* Na$_2$ThAs$_2$ [#62]: DFT (r2SCAN) total magnetic moment per atom 0.0 μ_B/atom
* LaNiGe2 [Cmcm]: DFT (r2SCAN) crystallographic density D$_x$ 7.36 g/cm³, energy above the convex hull of competing phases -47 meV per atom, atomisation energy per atom 4.90 eV atom⁻¹, density of states at the Fermi energy 0.45 per eV per atom
* Ra5Sc4O11 [Pc], no spin: DFT (r2SCAN) heat of formation -3.2 eV atom⁻¹
* Al$_3$BO$_6$ [#2]: DFT (r2SCAN) heat of formation -3.0 eV atom⁻¹
* RbNi$_2$P$_2$ [#139], (001) face, alternative termination, non-spin-polarized: DFT (PBE) surface energy σ 0.5 J m⁻²
* TlSn$_2$As$_2$ [#166]: r²SCAN+rVV10 total magnetic moment per atom 0.0 μ_B/atom
* GaAs containing 2.2×10¹³ Ge atoms/cm³ and strained by +0.5%: effective-mass theory with HSE06 parameters and dopant level (remark: the next with an even envelope) separation from the next energy level 20.8 meV
* Na$_7$Lu$_8$AuS$_{16}$ [#5]: DFT (r2SCAN) crystallographic density D$_x$ 5.36 g/cm³, energy above the convex hull of competing phases 25 meV per atom, atomisation energy per atom 4.91 eV atom⁻¹
* ZnS [#129]: r²SCAN+rVV10 calculated electronic band gap 2.1 eV; vs experiment: ZnS (zincblende, F-43m): band gap 3.7 eV (300 K)
* La$_2$AlSi$_2$ [#63]: DFT (r2SCAN) total magnetic moment per atom 0.1 μ_B/atom
* NaLuTe$_2$ [#166]: DFT (r2SCAN) mean atomic volume 31 Å³/atom
* Hg-doped GaN: HSE06 level and multiphonon plus radiative capture, with detailed balance peak temperature in the DLTS spectrum 562 K
* Be$_2$PoTe [#160], (11$\bar{2}$0) face: band alignment in G0W0 (on r²SCAN's bands) G0W0 ionization potential 5.88 eV, G0W0 electron affinity of the most stable surface 3.16 eV
* Zn3Be2Te4Se [C2]: hybrid DFT (HSE06) mean atomic volume 25 Å³/atom
* GaSb:Cd ([Cd] = 10^20.45 cm⁻³, growth temperature 700 °C, anion share 0.75): VASP (PBEsol with hybrid band edges) decimal logarithm of the hole number density per cubic centimetre 20.35, acceptor binding energy 0.0118 eV, solute supersaturation Δμ 0.241 eV
* Sr$_2$As$_2$O$_7$ [#12]: DFT (r2SCAN) calculated minimum direct band gap 4.40 eV
* Ca$_3$V$_2$O$_8$ [#12]: DFT (r2SCAN) calculated electronic band gap 3.9 eV; vs experiment: Ca3V2O8 (R3c): optical gap 3.5 eV (fundamental absorption boundary, optical absorption)
* Na$_2$BaMg(PO$_4$)$_2$ [#147]: DFT (r2SCAN) calculated minimum direct band gap 6.33 eV
* ThAl [#63]: DFT (PBE) heat of formation -0.3 eV atom⁻¹
* K$_2$NaInBr$_6$ [#14]: DFT (r2SCAN) crystallographic density D$_x$ 3.63 g/cm³, energy above the convex hull of competing phases -5 meV per atom, atomisation energy per atom 2.90 eV atom⁻¹
* PbBrCl [#62]: r²SCAN+rVV10 total magnetic moment per atom 0.0 μ_B/atom
* MgO [#194]: DFT (r2SCAN) mean atomic volume 9 Å³/atom; vs experiment: MgO (Fm-3m): volume 9.33 Å³/atom (298 K, diffraction)
* Si: the Si(001) surface with 1 B, 2 Cl and 2 H added, structure 90ea03: DFT (r2SCAN) energy referenced to the starting point 0.02 eV
* ZnCN2 [I-42d]: r²SCAN+rVV10 crystallographic density D$_x$ 3.42 g/cm³, energy above the convex hull of competing phases -121 meV per atom, atomisation energy per atom 4.91 eV atom⁻¹
* PbMg$_2$I$_6$ [#164], (10$\bar{1}$2) face: r²SCAN+rVV10 (remark: perhaps lowered by a distortion) surface energy σ 0.1 J m⁻²
* NaCl-type BaO: r²SCAN+rVV10 total magnetic moment per atom 0.0 μ_B/atom
* NaPdH [#123], (110) face: DFT (r2SCAN) E$_{vac}$ − E$_F$ 3.2 eV
* Ti$_2$IrCuSn$_2$ [#122], (112) face: DFT (r2SCAN) surface energy σ 1.7 J m⁻²
* brucite-type Cd(OH)$_2$: r²SCAN+rVV10 calculated electronic band gap 2.2 eV; vs experiment: Cd(OH)2 (P-3m1): band gap 4.45 eV (nanostructure, 40 nm, optical absorption)
* Si(111) with mixed Cl/H/SiH$_3$ termination (1/3 ML each) under +2.7% strain: DFT (PBEsol) energy of grafting -0.259 eV per site
* CAN-type SiGeO4 with 11 CF2 bridges: our DFT code (PBE-D4) bulk modulus 35.2 GPa, static permittivity 3.93, mass per unit volume 2.53 g/cm³
* KGeBr$_3$ [#161]: r²SCAN+rVV10 crystallographic density D$_x$ 3.45 g/cm³, energy above the convex hull of competing phases 23 meV per atom, atomisation energy per atom 3.02 eV atom⁻¹